Computed values

crystal & space group & system & theory & remark & result & measured \\
\hline
ordered Si$_{0.5}$Ge$_{0.25}$Sn$_{0.25}$ & Fmm2, no. 42 & -1% [010] uniaxial strain & optB86b-vdW & - & calculated band-gap energy 0.00 eV & - \\
α-Ta & - & +1% (001) biaxial strain & DFT-r2SCAN & - & average DOS within approximately ±0.2 eV of the Fermi level 1.268 states/eV per atom; mean Fermi velocity ⟨v$_{F}$⟩ 6.086 10⁵ m/s; direction-averaged Drude plasma frequency 8.745 eV; basal-plane Drude plasma energy ħω_p 8.651 eV; c-axis Drude plasma frequency 8.930 eV; orientation-averaged ρλ product 4.383 10⁻¹⁶ Ω m² & unstrained Ta (Im-3m): plasma energy 7.2 eV (295 K, Drude fit), plasma energy 6.2 eV \\
AlCu & P4/mmm, no. 123 & - & DFT-PBEsol & doubtful: the cell and its end members may not have kept one structure & mixing energy relative to Cu and Al in the Fm-3m structure -160.0 meV per atom & - \\
ZnTe & F-43m & at 0.5 GPa & LAK & - & direction-averaged hole mass m$_{h}$ (harmonic mean) 0.236 m_e & ZnTe (F-43m) at ambient pressure: hole mass 0.6 m_e (300 K) \\